First-principles data

Task: estimate the LDA result for β-W-type Nb3In (-1% (110) biaxial strain).
Answer: volume per atom 17.9 A^3/atom
When unstrained Nb3In (Pm-3n) is measured, the volume is 18.64 Å³/atom (diffraction).

Task: estimate the HSE12 result for LaAg4 (I4/mmm).
Answer: volume per atom 22.4 A^3/atom

Q: What does r2SCAN give for copper(II) oxide (P42/mmc)?
A: The volume per atom is 10.7 A^3/atom.
Experiment gives CuO (C2/c) a volume of 10.13 Å³/atom (diffraction).

Task: estimate the PET-OMAD-S (machine-learned potential) result for PbMgSSe (P-4m2).
Answer: volume per atom 30.1 A^3/atom

Q: What does r2SCAN give for Au4Al3 (I4/mmm)?
A: The volume per atom is 16.5 A^3/atom.

Q: What does PBEsol give for YScTe (P4/nmm)?
A: The volume per atom is 24.1 A^3/atom.

Task: estimate the Stillinger-Weber (force field) result for Hg2STe (P-4m2) (+1% (001) biaxial strain).
Answer: volume per atom 29.3 A^3/atom

Task: estimate the TPSS result for TaTiN (P4/nmm).
Answer: volume per atom 12.6 A^3/atom

Q: What does r2SCAN+SOC give for RhPtAl2 (Pmmm)?
A: The volume per atom is 13.8 A^3/atom.

Q: What does PET-OMat-S (machine-learned potential) give for Hf3NbPdIn (Pm)?
A: The volume per atom is 20.1 A^3/atom.

Task: estimate the PBEsol+D3 result for Zn4SeSPo2 (I-4) (uniaxially strained by +2% along [110]).
Answer: volume per atom 25.4 A^3/atom

Task: estimate the PBEsol result for Y3Au2In (P4/mmm).
Answer: volume per atom 23.5 A^3/atom

Q: What does PBEsol give for CuSiBiS (R3m)?
A: The volume per atom is 22.5 A^3/atom.

Task: estimate the PBEsol result for GeSi2 (I-4m2) (-1% (001) biaxial strain).
Answer: volume per atom 20.6 A^3/atom

Task: estimate the PBEsol result for Sr4Y3Sc5O16 (Pm).
Answer: volume per atom 13.0 A^3/atom

Task: estimate the PBEsol result for SrAg2InGe (Imm2).
Answer: volume per atom 22.6 A^3/atom